crystal; space group; measured; functional; remark; result
Li3Cr2VO6; C2/m; -; r2SCAN+U; -; "site magnetic moment (max.) 2.41 μB; saturation magnetisation μ_0M_s 0.00 T; min(E_non-FM) − EFM -50 meV per magnetic atom"
cubic Os2VSi; Fm-3m, cubic; -; DFT-PBE; -; "site magnetic moment (max.) 0.76 μB; saturation magnetisation μ_0M_s 0.00 T; magnitude of the spin polarization at the Fermi level 0.0 %; min(E_non-FM) − EFM -12 meV per magnetic atom"
tetragonal LaMnPO; P4/nmm, tetragonal; ordered moment 3.28 μB (ZrCuSiAs type tetragonal, powder, for Mn, neutron diffraction); DFT-r2SCAN; -; "site magnetic moment (max.) 3.72 μB; saturation magnetisation μ_0M_s 0.00 T; min(E_non-FM) − EFM -534.2 meV per magnetic atom"
orthorhombic Tl3NiF5; Pmm2, orthorhombic; -; r2SCAN+U; -; "site magnetic moment (max.) 1.73 μB; saturation magnetisation μ_0M_s 0.00 T; min(E_non-FM) − EFM -44 meV per magnetic atom"
monoclinic Co2HTeO6; P21, monoclinic; -; DFT-r2SCAN; -; "site magnetic moment (max.) 2.80 μB; saturation magnetisation μ_0M_s 0.00 T; min(E_non-FM) − EFM -37 meV per magnetic atom"
Ag2ReCl6; R-3; -; HSE06+D3; -; "site magnetic moment (max.) 1.84 μB; saturation magnetisation μ_0M_s 0.00 T; min(E_non-FM) − EFM -13 meV per magnetic atom"
NaCl-type GdTe; -; -; DFT-PBE; -; "site magnetic moment (max.) 6.87 μB; saturation magnetisation μ_0M_s 0.00 T; magnitude of the spin polarization at the Fermi level 0.0 %; min(E_non-FM) − EFM -34 meV per magnetic atom"
monoclinic SnVCl8; P2/m, monoclinic; -; r2SCAN+U+rVV10; -; "site magnetic moment (max.) 1.01 μB; saturation magnetisation μ_0M_s 0.00 T; min(E_non-FM) − EFM -1 meV per magnetic atom"
rhombohedral Zr13Co14Sn7Te6; R3, rhombohedral; -; DFT-r2SCAN; -; "site magnetic moment (max.) 1.63 μB; saturation magnetisation μ_0M_s 0.00 T; min(E_non-FM) − EFM -3 meV per magnetic atom"
tetragonal Zr2Mn4ZnN2; I4mm, tetragonal; -; r2SCAN+rVV10; -; "site magnetic moment (max.) 3.65 μB; saturation magnetisation μ_0M_s 0.00 T; magnitude of the spin polarization at the Fermi level 0.0 %"
orthorhombic SrCaMnTiO6; Pma2, orthorhombic; -; r2SCAN+U; -; "site magnetic moment (max.) 2.53 μB; saturation magnetisation μ_0M_s 0.00 T; min(E_non-FM) − EFM -24 meV per magnetic atom"
Mn2PtBe3; P63/mmc; -; DFT-r2SCAN; -; "site magnetic moment (max.) 3.73 μB; saturation magnetisation μ_0M_s 0.00 T; magnitude of the spin polarization at the Fermi level 0.0 %; min(E_non-FM) − EFM -267.6 meV per magnetic atom"
cubic Ba2CoRhO6; Fm-3m, cubic; -; r2SCAN+U; -; "site magnetic moment (max.) 2.70 μB; saturation magnetisation μ_0M_s 0.54 T; magnitude of the spin polarization at the Fermi level 100 %; min(E_non-FM) − EFM 28 meV per magnetic atom"
tetragonal Fe2W2O9; I4/m, tetragonal; -; DFT-PBE; -; "site magnetic moment (max.) 3.35 μB; saturation magnetisation μ_0M_s 0.00 T; min(E_non-FM) − EFM -356 meV per magnetic atom"
monoclinic K2AgMnBr6; P21/c, monoclinic; -; r2SCAN+U; -; "site magnetic moment (max.) 4.32 μB; saturation magnetisation μ_0M_s 0.16 T; magnitude of the spin polarization at the Fermi level 100 %; min(E_non-FM) − EFM 62.9 meV per magnetic atom"
tetragonal HgBeCrF4; P42/mmc, tetragonal; -; r2SCAN+rVV10; -; "site magnetic moment (max.) 2.81 μB; saturation magnetisation μ_0M_s 0.00 T; min(E_non-FM) − EFM -241 meV per magnetic atom"
orthorhombic PbFe2F6; Fddd, orthorhombic; -; r2SCAN+U; the magnetic order is undecided; "site magnetic moment (max.) 3.48 μB; saturation magnetisation μ_0M_s 0.68 T; min(E_non-FM) − EFM 0.0 meV per magnetic atom"
orthorhombic TlFeCl3F; Amm2, orthorhombic; -; r2SCAN+U+rVV10; -; "site magnetic moment (max.) 3.88 μB; saturation magnetisation μ_0M_s 0.00 T; min(E_non-FM) − EFM -143 meV per magnetic atom"
Sr4Cr3O10; I4/mmm; -; r2SCAN+U; -; "site magnetic moment (max.) 1.65 μB; saturation magnetisation μ_0M_s 0.00 T; min(E_non-FM) − EFM -66 meV per magnetic atom"
trigonal Cs2LiFeF6; P-3m1, trigonal; -; r2SCAN+U; the magnetic order is undecided; "site magnetic moment (max.) 4.07 μB; saturation magnetisation μ_0M_s 0.00 T; min(E_non-FM) − EFM 0.0 meV per magnetic atom"
monoclinic BiVI5Br; Cc, monoclinic; -; r2SCAN+rVV10; -; "site magnetic moment (max.) 1.89 μB; saturation magnetisation μ_0M_s 0.08 T; min(E_non-FM) − EFM 5 meV per magnetic atom"
tetragonal Gd2YbMg2; I4/mmm, tetragonal; -; DFT-PBE; -; "site magnetic moment (max.) 7.18 μB; saturation magnetisation μ_0M_s 0.00 T; magnitude of the spin polarization at the Fermi level 0.0 %; min(E_non-FM) − EFM -19.1 meV per magnetic atom"
orthorhombic CoRhGe2; Pmn21, orthorhombic; -; DFT-r2SCAN; -; "site magnetic moment (max.) 0.93 μB; saturation magnetisation μ_0M_s 0.00 T; magnitude of the spin polarization at the Fermi level 0.0 %; min(E_non-FM) − EFM -19.7 meV per magnetic atom"
orthorhombic Cs3Ag2O4; Cmcm, orthorhombic; -; r2SCAN+rVV10; -; "site magnetic moment (max.) 0.37 μB; saturation magnetisation μ_0M_s 0.00 T; min(E_non-FM) − EFM -12 meV per magnetic atom"